Simulation summary

SrPd<sub>2</sub>Pb<sub>2</sub> (space group P4/nmm) was studied in HISS, where its calculated energy band gap equals 0.00 eV. Within rVV10, C<sub>11</sub>H<sub>7</sub>AuIN (space group P-1) (at 8 GPa) (remark: without LO-TO splitting) is found to have a highest-frequency Γ mode without LO–TO splitting of 3204 1/cm. Within PBEsol, ScCu<sub>2</sub>Zn (space group Fm-3m) is found to have an incompressibility of 113 GPa. Within PBEsol, ZrV<sub>2</sub>Te<sub>4</sub> (space group C2/m) is found to have a density of states within about 0.2 eV of the Fermi energy of 0.872 states/eV per atom and a maximum site-projected spin moment of 1.615 Bohr magnetons. famatinite Cu<sub>3</sub>SbS<sub>4</sub> was studied in LDA, where its density of states within about 0.2 eV of the Fermi energy equals 0.205 states/eV per atom. TaW<sub>5</sub>Mo (space group Fmm2) (-1.5% biaxial strain in the (001) plane) was studied in MACE-MPA-0 (machine-learned potential), where its ΔE vs. the undeformed cell equals 12.70 meV atom⁻¹ and its ⟨σ<sub>∥</sub>⟩ (tension positive) equals -8.540 GPa. Al<sub>4</sub>SiO<sub>8</sub> (space group C2/m) (-3.6% biaxial strain in the (001) plane) was studied in PBEsol, where its m<sub>h</sub>* (harmonic average over directions) equals 3.012 m₀ and its ⟨σ<sub>∥</sub>⟩ (tension positive) equals -11.78 GPa. Within HSE06, SrNb<sub>2</sub>O<sub>5</sub> (space group Cmmm) is found to have a volume of 12.3 A^3/atom. C<sub>6</sub>H<sub>4</sub>ClNO<sub>2</sub> (space group P1) was studied in HSE06+D3(BJ) (remark: without LO-TO splitting), where its highest-frequency Γ mode without LO–TO splitting equals 3249 1/cm. Within r2SCAN, GaAl6NAs6 (space group Cm) (-2.4% uniaxial strain along [100]) is found to have a ΔE vs. the undeformed cell of 3.043 meV atom⁻¹ and a uniaxial tensile stress (negative in compression) of -1.908 GPa. HgSnBi<sub>2</sub> (space group P4<sub>2</sub>/mmc) was studied in PET-OMat-S (machine-learned potential) (remark: doubtful: it relaxed to a cell whose proportions differ from the given one's by over 8%), where its heat of formation equals 0.12 eV per atom. Within G0W0+BSE, rhombohedral S (space group R-3) (-2.25% biaxial strain in the (11-20) plane) is found to have a binding energy of the first direct exciton of 0.933 eV, a R at 589 nm of 15.68 % and a 589 nm refractive index of 2.311. Experimentally, unstrained S (Fddd) has a refractive index of 2.038 (native sulphur). ScVO3 (space group Pnma) (+1% uniaxial strain along [010]) was studied in SOGGA, where its maximum site-projected spin moment equals 1.774 Bohr magnetons. Within MACE-MPA-0 (machine-learned potential), Ta<sub>2</sub>NiAs (space group P2<sub>1</sub>/m) is found to have a heat of formation of -0.37 eV per atom. Within HSE06, BaZrN<sub>2</sub> (space group P4/nmm) (-1.5% uniaxial strain along [001]) is found to have a calculated energy band gap of 2.07 eV. In the lab, unstrained BaZrN2 (P4/nmm) shows a band gap of 1.97 eV (polycrystal, optical absorption edge). Within WC, Cu3ZnAl2 (space group Imma) (-3.6% biaxial strain in the (001) plane) is found to have a calculated energy band gap of 0.00 eV. ZnO<sub>2</sub> (space group Pa-3) (+1.5% uniaxial strain along [111]) was studied in PET-MAD-S 1.6+D3(BJ) (machine-learned potential), where its ΔE vs. the undeformed cell equals 1.174 meV atom⁻¹ and its uniaxial tensile stress (negative in compression) equals 2.720 GPa. Ta<sub>5</sub>Ag (space group C2/m) was studied in PET-OMAD-S (machine-learned potential), where its incompressibility equals 182 GPa. MgZrZn (space group P4/nmm) was studied in rev-vdW-DF2, where its heat of formation equals -0.14 eV per atom. Si<sub>5</sub>S<sub>6</sub> (space group C2/m) (+1.6% uniaxial strain along [100]) was studied in HSE06, where its density of states within about 0.4 eV of the Fermi energy equals 0.232 states/eV per atom. Mg<sub>3</sub>Y<sub>4</sub>Co<sub>2</sub> (space group P2/m) was studied in LDA (remark: doubtful: it includes the strain energy of another functional's geometry), where its heat of formation equals -0.16 eV per atom. CrNi6As (space group P4/mmm) (on the lattice of CrNi6Sb) was studied in PBEsol, where its density of states within about 0.2 eV of the Fermi energy equals 1.183 states/eV per atom, its spin polarisation in the vicinity of the Fermi level equals 43.39 % and its maximum site-projected spin moment equals 2.090 Bohr magnetons. Within PET-MAD-S 1.6 (machine-learned potential), Mg<sub>2</sub>SnSiAs<sub>4</sub> (space group I-42m) (remark: without LO-TO splitting) is found to have a highest-frequency Γ mode without LO–TO splitting of 395 1/cm. Within PBEsol, CoCuAuNi2 (space group P4mm) (+0.8% biaxial strain in the (001) plane) is found to have a calculated energy band gap of 0.00 eV.